rVV10 predicts that C16H28N2S2Zn (C2) has a hole conductivity effective mass (directional harmonic mean) of 2.185 mₑ, a G_VRH of 3.03 GPa, an E_Hill of 8.35 GPa and a Hill-averaged Poisson ratio of 0.377.

LDA predicts that C4N5S3 (P-1) (-2% uniaxial strain along [010]) has a density of states within about 0.4 eV of the Fermi energy of 0.189 states/eV per atom.

rev-vdW-DF2 gives WMo3S7Te (Pm) a ΔE_f of -0.90 eV atom⁻¹.

r2SCAN gives CsCl-type RuGa a mean atomic volume of 13.5 Å³/atom. Measurements on RuGa (Pm-3m) find a volume of 13.64 Å³/atom (diffraction).

MS2 predicts that trigonal NbSn₂S₂Se₄ (P3m1) (biaxially strained by -1.2% in the (0001) plane) has a density of states within about 0.2 eV of the Fermi energy of 0.517 states/eV per atom.

PBEsol predicts that Sr2BiTaO6 (Fm-3m) (on the lattice of Ba2BiTaO6) has a hole conductivity effective mass (directional harmonic mean) of 0.351 mₑ.

PBEsol gives FeSbO4 (I41/a) (at 6 GPa) a mean atomic volume of 10.2 Å³/atom.

MACE-MPA-0 (machine-learned potential) gives Sr8TiRuO12 (R-3) a mean atomic volume of 15.2 Å³/atom.

PBEsol predicts that rhombohedral ordered Sn₀.₂₅Ge₀.₇₅O (R3̄m) has a computed bandgap energy of 0.00 eV.

HSE06 gives BaTa2O6 (C2/m) an average nearest-neighbor distance at the 6-coordinate Ba site of 2.667 angstrom.

WC gives rhombohedral Ca₄MgTe₅ (R3̄m) a computed bandgap energy of 1.73 eV.

LDA gives orthorhombic BaSrAgCuO₄ (Pmmm) ([100], [001] shear strain component = +3.6%) a density of states within about 0.2 eV of the Fermi energy of 0.216 states/eV per atom.

PBEsol gives LiGaC (P63/mmc) a computed bandgap energy of 1.04 eV.

PBEsol gives rhombohedral Nb₃Mo₃GaGe (R3) a mean atomic volume of 15.7 Å³/atom.

HSEsol gives CdZnSnO4 (P2/m) a computed minimum direct band gap of 2.270 eV and a median photon energy hν for optical transitions of 9.739 eV.

PBEsol predicts that tetragonal BaAu₄Bi₄ (I4/m) has a C44 of 6.12 GPa, a Hill-averaged Poisson ratio of 0.421, a longitudinal wave velocity of the polycrystalline aggregate of 2.235 km/s, a speed of sound (shear waves, polycrystal) of 0.824 km/s and a θ_D from elastic constants of 92.60 K.

PBEsol gives rhombohedral LiF₂H (R3̄m) (biaxially strained by +3% in the (112̄0) plane) a mean atomic volume of 8.8 Å³/atom.

r2SCAN gives Li2CdTe2 (P21/m) (at 1.5 GPa) a cell length a of 4.457 angstrom, a lattice parameter b of 4.451 angstrom, a unit-cell parameter c of 12.88 angstrom, a ρ of 4.962 g/cc, an avg. NN distance r_NN of 2.789 angstrom and a shortest center-to-vertex distance in the Te coordination polyhedron of 2.746 angstrom.

EV93 gives Heusler FeCo₂Ge a density of states within about 0.2 eV of the Fermi energy of 0.726 states/eV per atom, an average band velocity magnitude at E_F of 2.899 10⁵ m/s, a spin polarization ratio near the Fermi energy of -54.14 % and a maximum site-projected spin moment of 2.928 μ_B.

rev-vdW-DF2 predicts that trigonal InGa₂N₂Sb (P3m1) has a computed bandgap energy of 0.00 eV.

rev-vdW-DF2 predicts that Ge7Si (P-4m2) (+2% uniaxial strain along [100]) has a computed bandgap energy of 0.00 eV.

r2SCAN predicts that cubic Ca₃RhO₆ (Fm3̄m) has a mean atomic volume of 13.3 Å³/atom.

r2SCAN predicts that monoclinic Y₄CoRhPd (P2/m) has a θ_D from elastic constants of 263.5 K.

PET-MAD-S 1.6+D3(BJ) (machine-learned potential) gives orthorhombic PTeF₃ (Pmn2₁) (under an applied pressure of 8 GPa) a mean atomic volume of 15.5 Å³/atom.

PBEsol predicts that tetragonal CaMnAsH (P4/nmm) (under an applied pressure of 10 GPa) has a cell length a of 3.711 angstrom, a unit-cell parameter c of 7.559 angstrom, a ρ of 5.453 g/cc, an avg. NN distance r_NN of 2.251 angstrom, a shortest center-to-vertex distance in the As coordination polyhedron of 2.351 angstrom and a longest As–neighbour distance in the first coordination sphere of 2.351 angstrom.

r2SCAN predicts that Cs2GeClBr3 (Immm) (-3% biaxial strain in the (001) plane, other dimensions held) has a hole conductivity effective mass (directional harmonic mean) of 0.139 mₑ, a strain-induced change in total energy of 12.33 meV atom⁻¹ and a mean in-plane stress (negative in compression) of -1.844 GPa.

PBEsol gives trigonal CaBSbO₅ (P3₁21) a computed bandgap energy of 1.28 eV.

mBJ predicts that orthorhombic ordered Mg₀.₂₅Cd₀.₂₅Zn₀.₂₅Hg₀.₂₅Te (Pmm2) has a hole conductivity effective mass (directional harmonic mean) of 0.351 mₑ.

SevenNet-l3i5 (machine-learned potential) gives Hf4Fe3Pt (Pmmm) a mean atomic volume of 16.3 Å³/atom.

PBEsol+SOC predicts that orthorhombic CoNi₂ (Cmcm) has a magnetic moment of 0.98 μB per atom.

r2SCAN predicts that hcp Ni (P6₃/mmc) has a density of states within about 0.2 eV of the Fermi energy of 1.526 states/eV per atom, a spin polarization ratio near the Fermi energy of -80.99 %, a G_VRH of 89.52 GPa, an E_Hill of 235.1 GPa, a C11 of 381.5 GPa and a C12 of 152.8 GPa. In the lab, Ni (Fm-3m) shows a shear modulus of 77 GPa (approximate). In the lab, Ni (fcc, Fm-3m) shows a Young's modulus of 207 GPa (average).

HSEsol gives Mg4ZnHgAs4 (P3m1) (-4.5% uniaxial strain along [0001]) a computed bandgap energy of 0.54 eV.